Simulation summary

Crystal & Space group & Case & expt. & Method & Remark & Result \\
\hline
intermetallic SrCaAuAl & Amm2 & (010) surface plane, 8.7 Å thin film & - & r2SCAN meta-GGA & - & DOS near EF (about ±0.2 eV) 0.747 states/eV per atom \\
VPt5Ni6 & Immm & neutral Pt vacancy (site 3 of 3), 36-atom cell, from the pure elements & - & TM & doubtful: it includes the strain energy of another functional's geometry & formation energy 2.60 eV \\
Rb2CdF4 (rubidium cadmium fluoride) & I4/mmm & (001) surface plane, 20.7 Å thin film & - & TASK & doubtful: the result may have an error that comes from the set-up or the analysis & calculated energy band gap 5.85 eV \\
PdP2S6 & C2 & nanosheet, layer count 1 & - & rVV10 & - & average electron effective mass 0.85 m_0 \\
Al2SiO5 & Cmcm & - & Al2SiO5 (Pnma): band gap = 9.1 eV (single crystal, XPS valence edge plus core-level electron energy loss onset) & HSE06 hybrid DFT & - & calculated energy band gap 7.66 eV \\
WMo3S4Se4 & P-6m2 & neutral selenium-on-sulfur antisite defect (site 2 of 2), 36-atom host supercell & - & HSE06+D3 & - & calculated max. energy gap near EF 1.284 eV; calculated ε(lowest unoccupied) − ε(highest occupied) 1.284 eV \\
1T-titanium disulfide & - & - & band gap = 0.2 eV (approximate, degenerate semiconductor) & B1WC & - & calculated max. energy gap near EF 0.629 eV; calculated ε(lowest unoccupied) − ε(highest occupied) 0.629 eV \\
intermetallic Ti5AlSn2 & I4/mcm & - & - & HSE06 hybrid DFT & - & calculated energy band gap 0.00 eV \\
SnSi3 (tin silicide) & Pm & substitutional lead impurity at the tin site (site 3 of 3), 1 out of 6 & - & r2SCAN+SOC & doubtful: it includes the strain energy of another functional's geometry & substitution energy E_sub 0.58 eV \\
melilite-type Ba2MgGe2O7 & - & substitutional tin impurity at the germanium site, 1 out of 4 & - & PBE0 & - & calculated max. energy gap near EF 5.748 eV; calculated ε(lowest unoccupied) − ε(highest occupied) 5.748 eV \\
LiNi2Si (lithium nickel silicide) & - & thin film exposing the (110) face, ~10 Å thick, outermost Li replaced by Cu & - & rMS-RPBEl & - & DOS near EF (about ±0.2 eV) 0.531 states/eV per atom \\
TiAl2 & P63/mmc & (10-10) surface, 8.8 Å film & - & r2SCAN+rVV10 & - & DOS near EF (about ±0.2 eV) 0.621 states/eV per atom \\
Rh3In & I4/mmm & (100) surface, 7.9 Å film & - & rev-vdW-DF2 & - & work function 5.05 eV \\
ScGe2BiTe5 & R3m & substitutional aluminum impurity at the germanium site (site 1 of 2), 12.5% Al doping & - & rev-vdW-DF2 & - & DOS near EF (about ±0.4 eV) 0.323 states/eV per atom \\
BSiPN4 & R3 & - & - & r2SCAN+rVV10 & - & calculated max. energy gap near EF 4.781 eV; calculated ε(lowest unoccupied) − ε(highest occupied) 4.781 eV \\
SrSn2As2 & R-3m & (11-20) surface, 6.3 Å film & - & HISS+SOC & - & EA 3.04 eV \\
CaZnTeO5 & C2/c & (010) surface plane, 9.2 Å thin film & - & MACE-MPA-0 (machine-learned potential) & - & specific surface energy 1.52 J m⁻² \\
uranyl fluoride & - & nanosheet & - & rVV10+SOC & - & EA 7.17 eV \\
Ba2AuP (barium gold phosphide) & R3m & (11-20) surface plane, 6.8 Å thin film & - & HSE06 hybrid DFT & - & calculated energy band gap 1.15 eV \\
intermetallic La2CrAl3 & P63/mmc & (10-10) surface plane, 14.8 Å thin film & - & r2SCAN+rVV10 & - & total magnetic moment per atom 0.54 Bohr magnetons per atom \\
intermetallic Ti3TaMo8 & Immm & substitutional lead impurity at the molybdenum site (next to 9 Mo, 2 Ta and 3 Ti), 1 out of 24 & - & r2SCAN+rVV10 & - & DOS near EF (about ±0.4 eV) 0.711 states/eV per atom \\
intermetallic Ta4Mn & I4/m & - & - & DFT (PBEsol) & - & calculated energy band gap 0.00 eV \\
tungsten monohydride & P-3m1 & substitutional tantalum impurity at the tungsten site, 1 out of 18 & - & AM05 & - & DOS near EF (about ±0.4 eV) 0.392 states/eV per atom \\
AuGeP2 & I-42d & - & - & DFT (PBEsol) & - & DOS near EF (about ±0.4 eV) 0.424 states/eV per atom \\